hexagonal AlAuB₄ (space group P6/mmm, No. 191) (under 6 GPa) was studied in WC+SOC, where its density of states within about 0.2 eV of the Fermi energy equals 0.136 states/eV per atom.
trigonal ScHf₃C₂Te₂ (space group P3m1, No. 156) was studied in DFT (LDA), where its density of states within about 0.2 eV of the Fermi energy equals 0.324 states/eV per atom.
Within DFT (PBEsol), rhombohedral Pb₃Ge₃Si₂ (space group R3m, No. 160) is found to have a density of states within about 0.2 eV of the Fermi energy of 0.324 states/eV per atom.
Within AM05, Ta3Au2 (space group I4/mmm) is found to have a density of states within about 0.2 eV of the Fermi energy of 0.607 states/eV per atom.
Within optB88-vdW, hexagonal TiPdGe (space group P-62m, No. 189) (+1.6% uniaxial strain parallel to [0001]) is found to have a density of states within about 0.2 eV of the Fermi energy of 0.584 states/eV per atom.
monoclinic Lu₃ScGe₄ (space group Cm, No. 8) ((010) plane strained biaxially by +2%, remaining dimensions unchanged) was studied in DFT (PBEsol), where its density of states within about 0.2 eV of the Fermi energy equals 0.453 states/eV per atom, its energy difference ΔE with respect to the unstrained lattice equals 10.88 meV/atom and its mean in-plane stress σ∥ (positive = tensile) equals 4.133 GPa.
cubic CoFe₇ (space group Fm-3m, No. 225) was studied in TM, where its density of states within about 0.2 eV of the Fermi energy equals 1.130 states/eV per atom, its spin polarisation of the electronic states near the Fermi level equals -73.25 % and its highest spin moment of any atom equals 2.633 Bohr magnetons.
tetragonal ordered Sn₀.₅Si₀.₅As (space group I-42d, No. 122) was studied in DFT (PBEsol), where its density of states within about 0.2 eV of the Fermi energy equals 0.128 states/eV per atom.
Within DFT (r2SCAN), tetragonal barium iron niobate (space group P4/mmm, No. 123) (P4/mmm before relaxation) is found to have a density of states within about 0.2 eV of the Fermi energy of 0.148 states/eV per atom, a spin polarisation of the electronic states near the Fermi level of -55.35 % and a highest spin moment of any atom of 4.001 Bohr magnetons.
monoclinic niobium ditelluride (biaxially strained by +1.5% in the (010) plane) was studied in WC, where its density of states within about 0.2 eV of the Fermi energy equals 0.451 states/eV per atom.
tetragonal Ti₂Co₂In (space group P4/mbm, No. 127) was studied in DFT (LDA), where its density of states within about 0.2 eV of the Fermi energy equals 0.830 states/eV per atom.
rhombohedral RbNdO₂ (space group R-3m, No. 166) was studied in DFT (PBEsol), where its density of states within about 0.2 eV of the Fermi energy equals 1.137 states/eV per atom, its avg. Fermi velocity vF equals 0.855 10⁵ m/s, its spin polarisation of the electronic states near the Fermi level equals 100 % and its highest spin moment of any atom equals 2.840 Bohr magnetons.
Within DFT (PBEsol), orthorhombic RuCo₄Al₅ (space group Cmmm, No. 65) ((001) plane strained biaxially by -2.4%, remaining dimensions unchanged) is found to have a density of states within about 0.2 eV of the Fermi energy of 0.307 states/eV per atom, an energy difference ΔE with respect to the unstrained lattice of 21.38 meV/atom and a mean in-plane stress σ∥ (positive = tensile) of -12.63 GPa.
tetragonal LaY₂Co₂B₂N₃ (space group I4/mmm, No. 139) was studied in DFT (r2SCAN), where its density of states within about 0.2 eV of the Fermi energy equals 0.225 states/eV per atom.
monoclinic VNi₂Si (space group P2₁/m, No. 11) was studied in DFT (PBEsol), where its density of states within about 0.2 eV of the Fermi energy equals 0.703 states/eV per atom.
tetragonal AgCu₂GaTe₄ (space group I-42m, No. 121) (biaxially strained by +1% in the (001) plane) was studied in hybrid DFT (HSE06), where its density of states within about 0.2 eV of the Fermi energy equals 0.510 states/eV per atom.
tetragonal BaRh₂B₂ (space group I4/mmm, No. 139) was studied in MS-PBEl, where its density of states within about 0.2 eV of the Fermi energy equals 0.236 states/eV per atom.
Zr3AlN (space group Cmcm) (+1.6% biaxial strain in the (010) plane) was studied in DFT (r2SCAN), where its density of states within about 0.2 eV of the Fermi energy equals 0.514 states/eV per atom, its energy difference ΔE with respect to the unstrained lattice equals 7.818 meV/atom and its mean in-plane stress σ∥ (positive = tensile) equals 4.470 GPa.
Within DFT (PBEsol), rhombohedral W₅Al₂C₃ (space group R-3m, No. 166) (under 10 GPa) is found to have a density of states within about 0.2 eV of the Fermi energy of 0.602 states/eV per atom.
Within DFT (LDA), tetragonal Ta₂Co₂Ag (space group P4/mbm, No. 127) is found to have a density of states within about 0.2 eV of the Fermi energy of 0.804 states/eV per atom.
tetragonal YHf₄Mn₅ (space group P4/mmm, No. 123) was studied in MS-PBEl, where its density of states within about 0.2 eV of the Fermi energy equals 1.104 states/eV per atom, its spin polarisation of the electronic states near the Fermi level equals -49.03 % and its highest spin moment of any atom equals 2.963 Bohr magnetons.
Within DFT (r2SCAN), hexagonal MnCo₃ (space group P6₃/mmc, No. 194) (biaxially strained by -2% in the (0001) plane) is found to have a density of states within about 0.2 eV of the Fermi energy of 0.824 states/eV per atom, a spin polarisation of the electronic states near the Fermi level of -65.06 % and a highest spin moment of any atom of 3.383 Bohr magnetons. Experiment gives unstrained Co0.75Mn0.25 (alloy, Fm-3m) an ordered moment of 0.6 μB (for Co, average moment).
Cr2Rh3 (space group I4/mmm) (+2.25% shear strain between [110] and [001]) was studied in DFT (r2SCAN), where its density of states within about 0.2 eV of the Fermi energy equals 0.921 states/eV per atom, its energy difference ΔE with respect to the unstrained lattice equals 3.428 meV/atom and its shear stress τ equals 3.768 GPa.
L10 iron platinum (under 2 GPa) was studied in DFT (PBEsol), where its density of states within about 0.2 eV of the Fermi energy equals 0.635 states/eV per atom, its avg. Fermi velocity vF equals 5.048 10⁵ m/s, its spin polarisation of the electronic states near the Fermi level equals -34.27 %, its highest spin moment of any atom equals 2.819 Bohr magnetons, its E_MAE (easy axis > 0) equals 1.491 meV/atom and its MAE density (easy axis if positive) equals 17.99 MJ/m³. Measurements on FePt (L1_0, P4/mmm) at ambient pressure find a magnetic anisotropy constant of 6.6 MJ/m³ (uniaxial Ku). Measurements on FePt (P4/mmm) find an ordered moment of 2.8 μB (for Fe, by neutron diffraction, on a bulk sample).
tetragonal Zr₄NbC₅ (space group I4/m, No. 87) was studied in hybrid DFT (HSE06), where its density of states within about 0.2 eV of the Fermi energy equals 0.158 states/eV per atom.
hexagonal W₃Co₂Al₃ (space group P-62m, No. 189) was studied in r2SCAN+rVV10, where its density of states within about 0.2 eV of the Fermi energy equals 0.575 states/eV per atom.
Within HISS, rhombohedral SbBSe (space group R-3m, No. 166) is found to have a density of states within about 0.2 eV of the Fermi energy of 0.096 states/eV per atom.
Within HISS, rhombohedral Sc₄AgNi₂Cd (space group R-3m, No. 166) is found to have a density of states within about 0.2 eV of the Fermi energy of 0.496 states/eV per atom.
Within r2SCAN+SOC, CsCl-type MnPd (remark: not the ground state) is found to have a density of states within about 0.2 eV of the Fermi energy of 0.509 states/eV per atom, a highest spin moment of any atom of 4.101 Bohr magnetons and a maximum magnitude of the site-projected orbital moment of 0.024 Bohr magnetons. Experiment gives MnPd (CuAuI type, P4/mmm) an ordered moment of 4.4 μB (for Mn, 298 K, neutron diffraction).
Within rMS-RPBEl, cubic PdCu₄Ag (space group F-43m, No. 216) is found to have a density of states within about 0.2 eV of the Fermi energy of 0.409 states/eV per atom.
Within hybrid DFT (HSE06), trigonal NaCu₂LaSb₂ (space group P-3m1, No. 164) is found to have a density of states within about 0.2 eV of the Fermi energy of 0.079 states/eV per atom.
TiTaS2Te2 (space group P3m1) was studied in rev-vdW-DF2, where its density of states within about 0.2 eV of the Fermi energy equals 0.620 states/eV per atom.